Au2AgIn (space group I4/mmm, tetragonal); PET-OMat-S (machine-learned potential); average volume per atom 18.9 Å^3/atom
Hf2Nb3V3S12 (space group P1, triclinic); HSE06; average volume per atom 20.3 Å^3/atom
CuPt2Zn (space group I-4m2, tetragonal); PET-OMat-S (machine-learned potential); average volume per atom 14.4 Å^3/atom
IrPt4 (space group I4/m, tetragonal), +1% uniaxial strain along [110]; HSE06; average volume per atom 14.9 Å^3/atom
RbICl2 (space group P63/mmc, hexagonal); MACE-MPA-0 (machine-learned potential); average volume per atom 48.6 Å^3/atom
Ti2VMoC4 (space group R3m, rhombohedral); SevenNet-l3i5 (machine-learned potential); average volume per atom 10.0 Å^3/atom
Mg5STe4 (space group I-4); PBEsol; average volume per atom 30.8 Å^3/atom
Ba2Ca4HfO8 (space group I4/mmm, tetragonal); MACE-MPA-0 (machine-learned potential); average volume per atom 17.4 Å^3/atom
GaAl2P2As (space group I-4m2), +1.5% uniaxial strain along [110]; PBEsol+D3; average volume per atom 21.1 Å^3/atom
rock-salt CdS (space group Fm-3m); PBEsol; average volume per atom 19.7 Å^3/atom; vs observed: CdS (F-43m): volume = 24.81 Å³/atom (diffraction)
Sn2GeS3 (space group Cm); BLYP (remark: doubtful: it relaxed to a cell whose proportions differ from the given one's by over 8%); average volume per atom 27.8 Å^3/atom
MgLiCuSnSe4 (space group I-4, tetragonal); r2SCAN; average volume per atom 24.7 Å^3/atom
Sc2Se (space group P4/nmm, tetragonal); TM; average volume per atom 21.8 Å^3/atom
Ti4Cd3 (space group P6/mmm, hexagonal); r2SCAN+D3(BJ) (remark: doubtful); average volume per atom 18.3 Å^3/atom
ZrFeRhGa (space group F-43m), +0.75% biaxial strain in the (001) plane; HSEsol; average volume per atom 14.3 Å^3/atom
Cs2HgGeSe4 (space group I-42m, tetragonal), -1.2% uniaxial strain along [110]; r2SCAN; average volume per atom 33.1 Å^3/atom
ScTiFe4 (space group F-43m, cubic); r2SCAN (remark: doubtful); average volume per atom 14.0 Å^3/atom
MgCu4Sn (space group F-43m), +1% biaxial strain in the (001) plane; PET-OMAD-S (machine-learned potential); average volume per atom 14.2 Å^3/atom
MoC (space group Cmcm), at 12 GPa; r2SCAN-L; average volume per atom 10.6 Å^3/atom
RuP (space group Cmcm, orthorhombic); mBEEF; average volume per atom 14.8 Å^3/atom
CuAl2 (space group Cmcm, orthorhombic); PET-OMat-S (machine-learned potential); average volume per atom 14.5 Å^3/atom; vs observed: CuAl2 (I4/mcm): volume = 14.96 Å³/atom (diffraction)
Cu3Au-type PtCu3; EAM (force field); average volume per atom 11.8 Å^3/atom
La4Cu3Ge (space group Pmm2); MACE-MPA-0 (machine-learned potential); average volume per atom 25.4 Å^3/atom
Ra3SrO4 (space group Cmmm, orthorhombic); HISS+SOC; average volume per atom 21.5 Å^3/atom
FrCs3Br4 (space group Cmmm); r2SCAN; average volume per atom 49.8 Å^3/atom
MgCd2Hg2Te5 (space group I-4m2); r2SCAN; average volume per atom 35.1 Å^3/atom
GeBiTe2Se (space group C2), -0.5% biaxial strain in the (001) plane; LDA; average volume per atom 30.0 Å^3/atom
Ti3Sn (space group Pm-3m, cubic), +1% uniaxial strain along [111]; PET-MAD-S 1.6 (machine-learned potential); average volume per atom 18.1 Å^3/atom
Y2CN2O2 (space group P63/mmc, hexagonal); PBEsol; average volume per atom 13.7 Å^3/atom
HfW2Si2C5 (space group R3m, rhombohedral); PBEsol; average volume per atom 12.3 Å^3/atom
D023 Pd3In, -2% biaxial strain in the (100) plane; PBEsol; average volume per atom 15.4 Å^3/atom
Ca4Si2Se7S (space group Pm, monoclinic), -0.8% biaxial strain in the (100) plane; vdW-DF; average volume per atom 26.8 Å^3/atom